First-principles data

crystal  symmetry  case  method  result  experimental value
Cd2TeSe  Cm, monoclinic  +3% uniaxial strain along [010], other dimensions held  vdW-DF-cx  computed band gap 0.49 eV  -
zinc cadmium telluride (ZnCdTe2)  P3m1, trigonal  -0.75% uniaxial strain along [11-20]  GGA-PBE  mean electron effective mass 0.06 m_e  -
titanium niobium silicide (TiNbSi4)  F222, orthorhombic  -2.4% biaxial strain in the (010) plane  PET-OMat-S (machine-learned potential)  volume 14.0 Å³/atom  -
sodium iron oxide (NaFeO2)  C2/m, monoclinic  +2.4% biaxial strain in the (100) plane, other dimensions held  SevenNet-l3i5 (machine-learned potential)  energy relative to the unstrained cell 9.852 meV/atom; mean in-plane stress, positive in tension 5.680 GPa  -
molybdenum boride (MoB2)  P6_3/mmc, hexagonal  -  PW91  volume 9.2 Å³/atom  MoB2 (P6/mmm): volume 8.27 Å³/atom (diffraction)
Sc4AlN5  R-3m  -  SevenNet-0+D3(BJ) (machine-learned potential)  volume 10.5 Å³/atom  -
Ti3Co3Si2Ge  P-6, hexagonal  +2% biaxial strain in the (0001) plane, other dimensions held  GGA-PBE  density of states within about 0.2 eV of the Fermi level 0.842 states/eV per atom; spin polarisation near the Fermi level 9.39 %; largest spin moment on one atom 0.311 μB; energy relative to the unstrained cell 11.96 meV/atom; mean in-plane stress, positive in tension 6.885 GPa  -
strontium calcium titanium oxide (SrCaTi2O6)  Cmmm, orthorhombic  +1% biaxial strain in the (001) plane  SevenNet-l3i5 (machine-learned potential)  volume 12.1 Å³/atom  -
SnSi3O8  C2, monoclinic  -  GGA-PBE  computed smallest direct gap 3.611 eV  -
titanium vanadium niobium oxide (TiV2NbO8)  Pmmm, orthorhombic  -  AM05+U  net magnetic moment 0.23 μB/atom  -
WC-type CrC  P-6m2  -1% biaxial strain in the (0001) plane  MACE-MPA-0 (machine-learned potential)  lowest optical phonon at the zone centre (negative if imaginary) 397.5 cm⁻¹  -
Mn2CoPd  P4/mmm  +2% uniaxial strain along [001]  DFT-LDA  density of states within about 0.2 eV of the Fermi level 0.803 states/eV per atom; mean Fermi velocity 2.879 10⁵ m/s; spin polarisation near the Fermi level 31.50 %; largest spin moment on one atom 3.236 μB  -